Simulation summary

Experiment gives I (Cmce) a density of 4.93 g/cm³ (orthorhombic, 293 K) and a = 7.159, b = 4.691, c = 9.801 Å (100 K, diffraction, on the paper's own axes). r2SCAN+D3(BJ) gives orthorhombic I a ρ of 5.064 g/cm^3, an average nearest-neighbor distance of 2.772 angstrom, a length of lattice vector a of 7.452 angstrom, a b of 4.555 angstrom, a c-axis lattice parameter of 9.808 angstrom and an average I-site bond length (first coordination sphere) of 2.772 angstrom.

r2SCAN+D3(BJ) predicts that C14H16P2S6 in P-1, triclinic (at 4 gigapascals) has a ρ of 1.970 g/cm^3, an average nearest-neighbor distance of 1.284 angstrom and an average P-site bond length (first coordination sphere) of 1.400 angstrom.

GGA-PBEsol gives InCo4Sc5 in P4/mmm, tetragonal a ρ of 5.976 g/cm^3, an average nearest-neighbor distance of 2.703 angstrom, a length of lattice vector a of 3.100 angstrom, a c-axis lattice parameter of 16.63 angstrom and an average nearest-neighbor distance at the 12-coordinate In site of 3.102 angstrom.

r²SCAN gives Cu5Au2Ni in Pmmm, orthorhombic a ρ of 12.26 g/cm^3, an average nearest-neighbor distance of 2.600 angstrom, a length of lattice vector a of 2.740 angstrom, a b of 5.315 angstrom, a c-axis lattice parameter of 7.163 angstrom and an average nearest-neighbor distance at the 12-coordinate Au site of 2.644 angstrom.

HSE06 predicts that Co2PdSiO4 in Fmm2 has a ρ of 5.515 g/cm^3, an average nearest-neighbor distance of 1.795 angstrom, a length of lattice vector a of 6.600 angstrom, a b of 6.742 angstrom, a c-axis lattice parameter of 8.563 angstrom and an average nearest-neighbor distance at the 2-coordinate Pd site of 2.114 angstrom.

GGA-PBEsol predicts that HfVS4 in I-4, tetragonal (AFM, alternating (110) planes) has a ρ of 4.107 g/cm^3 and an average nearest-neighbor distance of 2.225 angstrom.

GGA-PBEsol predicts that KO2I in C2/c has a ρ of 3.890 g/cm^3, an average nearest-neighbor distance of 2.088 angstrom, a length of lattice vector a of 7.400 angstrom, a b of 7.253 angstrom, a c-axis lattice parameter of 7.264 angstrom and a lattice angle β of the conventional cell of 119.9 deg.

GGA-PBEsol predicts that SnPt2Np2 in P4/mbm, tetragonal has a ρ of 15.35 g/cm^3, an average nearest-neighbor distance of 2.839 angstrom, a length of lattice vector a of 7.623 angstrom, a c-axis lattice parameter of 3.660 angstrom and an average nearest-neighbor distance at the 4-coordinate Sn site of 2.990 angstrom.

GGA-PBEsol gives ZnFe2Co in P4mm, tetragonal a ρ of 8.620 g/cm^3, an average nearest-neighbor distance of 2.431 angstrom, a length of lattice vector a of 2.877 angstrom, a c-axis lattice parameter of 5.492 angstrom and an average nearest-neighbor distance at the 12-coordinate Fe site of 2.565 angstrom.

HSE06 predicts that MnNa2RbO4 in I-4, tetragonal has a ρ of 3.042 g/cm^3, an average nearest-neighbor distance of 1.988 angstrom, a length of lattice vector a of 5.130 angstrom, a c-axis lattice parameter of 10.39 angstrom and an average nearest-neighbor distance at the 4-coordinate Mn site of 1.689 angstrom.

r²SCAN gives CaCu6As2 in P4/mmm a ρ of 6.898 g/cm^3, an average nearest-neighbor distance of 2.510 angstrom, a length of lattice vector a of 4.024 angstrom, a c-axis lattice parameter of 8.491 angstrom and an average nearest-neighbor distance at the 16-coordinate Ca site of 3.313 angstrom.

r²SCAN gives Pt6PdTi in C2/m, monoclinic a ρ of 18.11 g/cm^3, an average nearest-neighbor distance of 2.737 angstrom, a length of lattice vector a of 8.842 angstrom, a b of 3.900 angstrom, a c-axis lattice parameter of 7.878 angstrom and a lattice angle β of the conventional cell of 116.6 deg.

r²SCAN predicts that AlGaTe2 in I4/mcm, tetragonal has a ρ of 5.044 g/cm^3, an average nearest-neighbor distance of 2.819 angstrom, a length of lattice vector a of 8.306 angstrom, a c-axis lattice parameter of 6.718 angstrom and an average nearest-neighbor distance at the 2-coordinate Te site of 2.639 angstrom.

GGA-PBEsol gives SnNiCr in F-43m, cubic (remark: not the ground state) a ρ of 7.941 g/cm^3, an average nearest-neighbor distance of 2.498 angstrom, a length of lattice vector a of 5.768 angstrom and an average nearest-neighbor distance at the 4-coordinate Cr site of 2.498 angstrom.

r²SCAN predicts that Zn7SnS7Se in P3m1, trigonal has a ρ of 4.331 g/cm^3, an average nearest-neighbor distance of 2.368 angstrom, a length of lattice vector a of 3.831 angstrom, a c-axis lattice parameter of 26.53 angstrom and an average nearest-neighbor distance at the 4-coordinate Sn site of 2.842 angstrom.

r²SCAN predicts that Pb5STe4 in Imm2, orthorhombic has a ρ of 7.769 g/cm^3, an average nearest-neighbor distance of 3.087 angstrom, a length of lattice vector a of 4.543 angstrom, a b of 32.06 angstrom, a c-axis lattice parameter of 4.632 angstrom and an average Pb-site bond length (first coordination sphere) of 3.209 angstrom.